First-principles data

Calculations on a (0001)-oriented 4H-germanium surface [No. 194] (hydrogen-terminated film, 19.7 Å thick) with vdW-DF-C09 yield an EA of 4.1 eV.
With GGA-PBEsol, we obtain for a film with its surfaces parallel to the (11-20) planes of B2NP (roughly 7 angstroms thick, using the ordered phase's crystallographic axes, outermost phosphorus atoms replaced by arsenic) an EA of 4.6 eV.
With PBEsol+D3(BJ), we obtain for a (10-10)-oriented 4H-silicon carbide surface [No. 186] (hydrogen-terminated film, 8.0 Å thick) an EA of 2.2 eV.
With r²SCAN, we obtain for a (11-20)-oriented rhombohedral Ga4AlN3P2 surface [No. 160] (t_film = 3.4 Å) an EA of 3.3 eV.
Calculations on a free-standing 2D crystal of In5GaTe5Se with GGA-PBE yield an EA of 4.2 eV.
Calculations on a (100)-oriented t-zirconium dioxide surface (t_film = 7.2 Å) with GGA-PBE yield an EA of 2.5 eV. In the lab, ZrO2 (phase not stated) shows an electron affinity of 2.5 eV.
Calculations on a free-standing 2D crystal of orthorhombic germanium selenide (2-layer) with r2SCAN+rVV10 yield an EA of 3.5 eV. As measured, GeSe (Pnma) has an electron affinity of 4.27 eV (ionisation energy less the band gap).
With GGA-PBE, we obtain for a (100)-oriented orthorhombic gallium aluminum phosphide Ga2AlP3 surface [No. 44] (t_film = 5.8 Å) an EA of 5.0 eV.
Calculations on a (11-20)-oriented surface of rhombohedral GaP (gallium phosphide) [No. 166] (t_film = 7.8 Å) with PBE0@PBE yield an EA of 3.6 eV. In the lab, GaP (F-43m) shows an electron affinity of 4 eV (300 K).
Calculations on a free-standing 2D crystal of InAlSeTe with GGA-PBE (remark: doubtful) yield an EA of 4.4 eV.
With GGA-PBEsol, we obtain for a (11-20)-oriented rhombohedral Cd4SSeTe2 surface [No. 160] (t_film = 11.0 Å) an EA of 4.2 eV.
Calculations on a (110)-oriented tetragonal Ga2SbBi surface [No. 122] (t_film = 4.5 Å) with HSE yield an EA of 3.6 eV.
With GGA-PBE, we obtain for a free-standing 2D crystal of Sc2SeTe2 an EA of 4.9 eV.
Calculations on a (100)-oriented orthorhombic Sn2SSe surface [No. 31] (t_film = 4.1 Å) with HSE yield an EA of 3.9 eV.
With GGA-PBE, we obtain for a (100)-oriented orthorhombic AuInAsCl surface [No. 31] (t_film = 8.1 Å) an EA of 4.9 eV.
With PBEsol+U, we obtain for a free-standing 2D crystal of monoclinic tungsten molybdenum oxide WMoO4 [No. 8] (3-layer) an EA of 5.6 eV.
With PBE+D3, we obtain for a (10-10)-oriented trigonal potassium silver bromide KAgBr2 surface [No. 164] (t_film = 3.7 Å) an EA of 3.0 eV.
With PBE+D3(BJ), we obtain for a free-standing 2D crystal of orthorhombic Au2SO4 (gold(I) sulfate) [No. 70] (thickness 1 layer) an EA of 4.1 eV.
With LDA, we obtain for the (001) surface of GeO2 [Pa-3] (7.1 Å film) an EA of 6.8 eV.
With vdW-DF2, we obtain for a (11-20)-oriented trigonal indium gallium nitride InGaN2 surface [No. 156] (t_film = 5.0 Å) an EA of 5.0 eV.
With LDA, we obtain for a free-standing 2D crystal of orthorhombic Ge2SSe [No. 26] (2-layer) (remark: doubtful) an EA of 3.7 eV.
With r2SCAN+rVV10, we obtain for a (11-20) film of LiGaS2 (about 8 Å thick (on the ordered crystal's own axes), with Se for the outermost S) an EA of 3.9 eV.
Calculations on a (110)-oriented chalcopyrite silver aluminium selenide surface (t_film = 4.2 Å) with GGA-PBEsol yield an EA of 3.6 eV.
With PBE+D3(BJ), we obtain for a (11-20)-oriented trigonal gallium aluminum phosphide GaAlP2 surface [No. 156] (t_film = 9.6 Å) an EA of 3.9 eV.